compound	symmetry	system	method	remark	result	measured
SrHOBr	No. 186	(11-20) face, 10.4 Å film	MS-PBEl	-	calculated lowest direct bandgap 4.835 eV	-
CsRbLa₂O₄	No. 187	(11-20) face, 7.4 Å film	HSEsol	-	calculated lowest direct bandgap 2.816 eV	-
CdZnS2	Pmc21	(010) surface, 13.8 Å film	GW (G₀W₀@PBEsol)	-	calculated lowest direct bandgap 3.032 eV	-
CsHSe	No. 11	(110) face, 10.8 Å film	r2SCAN+SOC	-	calculated lowest direct bandgap 3.134 eV	-
BeTl₂SiTe₄	No. 121	(100) face, 12.5 Å film	HSE06 hybrid DFT	-	calculated lowest direct bandgap 1.075 eV	-
KNa₂VO₄	No. 121	(100) face, 14.3 Å film	r2SCAN meta-GGA	-	calculated lowest direct bandgap 3.852 eV	-
α-UO3	P-3m1	(10-10) surface, 16.3 Å film	N12-SX	-	calculated lowest direct bandgap 3.659 eV	bulk UO3 (P21): band gap 2.17 eV (experimental value quoted from Idriss)
SbSeCl	C2/m	sheet, 1 layer	HISS	-	calculated lowest direct bandgap 2.287 eV; hole effective mass (harmonic mean over directions) 0.646 m_e	-
NaAgF₂	No. 12	-	HSE06 hybrid DFT	-	calculated lowest direct bandgap 5.061 eV	-
InP	No. 136	(001) face, 18.7 Å film	HISS	-	calculated lowest direct bandgap 1.804 eV	InP (F-43m): band gap 1.3 eV (p-type)
ordered PtS₁.₅Se₀.₅	No. 12	atomically thin sheet, 2 layers	r2SCAN+D3(BJ)	doubtful: two programs disagree under rev-vdW-DF2	calculated lowest direct bandgap 1.450 eV	-
BaPb₂C₂O₆F₂	No. 166	atomically thin sheet, 1 layer	HSE06 hybrid DFT	-	calculated lowest direct bandgap 5.277 eV	-
Na3Ba3AsSb2	P-62m	(10-10) surface, 21.6 Å film	r2SCAN meta-GGA	-	calculated lowest direct bandgap 0.855 eV	-
stannite Ag₂CdGeSe₄	-	(100) face, 5.9 Å film	HSE06 hybrid DFT	-	calculated lowest direct bandgap 1.996 eV	-
Rb₂MgCdF₆	No. 225	-	HSE12s	-	calculated lowest direct bandgap 7.846 eV	-
WO₂Cl₂	No. 9	atomically thin sheet, 3 layers	HSE12s	-	calculated lowest direct bandgap 3.288 eV	bulk WO2Cl2 (Cc): band gap 2.8 eV (UV-vis diffuse reflectance)